Simulation summary

- Ta4Nb4CoRu (Cmmm): DFT-PBEsol (remark: doubtful: it relaxed to a cell whose proportions differ from the given one's by over 8%) density of states within about 0.4 eV of the Fermi level 0.759 states/eV per atom, spin polarisation near the Fermi level -0.65 %, shear modulus (Hill average) 64.58 GPa, Young's modulus (Hill average) 176.2 GPa, highest zone-centre vibration of the computed cell 251.3 cm⁻¹, largest spin moment on one atom 0.430 μB
- wurtzite MgTe (P63mc), at 4 GPa: hybrid DFT (HSE06) theoretical smallest direct gap 3.751 eV; vs expt.: MgTe (β, wurtzite, P63mc) at ambient pressure: band gap = 3.49 eV (direct)
- Si2S3O (C2): DFT (r2SCAN) lowest optical phonon at the zone centre (negative if imaginary) 107.4 cm⁻¹
- KTaF6 (P42/mcm), on the lattice of AgTaF6: DFT-PBEsol (remark: without LO-TO splitting) highest zone-center phonon 714 cm⁻¹
- Ga2AlP3 (I-4m2): DFT-PBEsol lowest optical phonon at the zone centre (negative if imaginary) 95.56 cm⁻¹, mean lattice thermal conductivity at 300 K 44.97 W/(m K), lattice thermal conductivity across the c axis at 300 K 47.91 W/(m K), mean lattice thermal conductivity at 300 K with a single isotope of each element 46.17 W/(m K)
- ordered Cs0.5Na0.5MgAs0.75P0.25 (I4mm), at 4 gigapascals: hybrid DFT (HSE06) theoretical smallest direct gap 1.817 eV
- chalcopyrite ZnSiP2 (I-42d), +0.5% biaxial strain in the (001) plane: SOGGA11 volume 19.1 Å³ per atom
- CaMgIn (P4/nmm): hybrid DFT (HSE06) lowest optical phonon at the zone centre (negative if imaginary) 73.01 cm⁻¹
- Ba2GaTaO6 (Fm-3m): DFT (r2SCAN) (remark: doubtful) hole mass (harmonic mean over directions) 1.299 m_e
- AuSnSb (P3m1): PET-MAD-S 1.6 (machine-learned potential) (remark: without LO-TO splitting) highest zone-center phonon 142 cm⁻¹
- ZrNi2P2 (I4/mmm), (100)-plane biaxial strain: -0.5%: r2SCAN+rVV10 density of states within about 0.2 eV of the Fermi level 0.310 states/eV per atom, energy relative to the unstrained cell 0.673 meV/atom, mean in-plane stress, positive in tension -1.837 GPa
- Ru2Al3 (I4/mmm), +3.38% shear strain between [100] and [001]: v2-sregTM density of states within about 0.2 eV of the Fermi level 0.264 states/eV per atom
- zinc carbodiimide (R-3m): DFT-PBEsol elastic constant C33 414.7 GPa, elastic constant C44 10.18 GPa, Poisson's ratio (Hill average) 0.380
- CdIn4Sb4S (R3m): DFT (r2SCAN) lowest optical phonon at the zone centre (negative if imaginary) 25.05 cm⁻¹, mean lattice thermal conductivity at 300 K 4.452 W/(m K), lattice thermal conductivity across the c axis at 300 K 4.683 W/(m K), mean lattice thermal conductivity at 300 K with a single isotope of each element 4.468 W/(m K)
- Ba2GaO3Br (P4/nmm): DFT-PBEsol electron effective mass 0.35 electron masses
- RbLaS2 (R-3m): WC theoretical band gap 2.50 eV; vs expt.: RbLaS2 (R-3m): optical gap = 3.84 eV (at room temperature, from photoluminescence excitation spectra, on an Eu-doped single crystal)
- PbSnSSe (R-3m), ε_biax = -3% in the (0001) plane, all other strains zero: PET-MAD-S 1.6 (machine-learned potential) lowest optical phonon at the zone centre (negative if imaginary) 42.29 cm⁻¹
- AuSn2In (P4/mmm): DFT-PBEsol (remark: doubtful) mean Fermi velocity 11.58 10⁵ m/s
- HfCuSi2 (P4/nmm): WC density of states within about 0.2 eV of the Fermi level 0.393 states/eV per atom
- ordered Cd0.2Mg0.8O (I-4m2), sheared by +6.75% between the [001] and [100] axes: DFT-PBEsol (remark: without LO-TO splitting) highest zone-center phonon 632 cm⁻¹
- In2SnSTe2 (P3m1): rev-vdW-DF2 lowest optical phonon at the zone centre (negative if imaginary) 50.30 cm⁻¹
- ordered Cd0.5Hg0.25Mg0.25Te (Pmm2): GW (G0W0 from PBEsol) theoretical band gap 1.25 eV
- MgSnO2 (I4mm), (100)-plane biaxial strain: +0.5%: HSE06+D3 lowest optical phonon at the zone centre (negative if imaginary) 220.3 cm⁻¹
- AuIn3As2Te2 (P-4m2), on the lattice of AgIn3As2Te2: HSE12 theoretical band gap 0.20 eV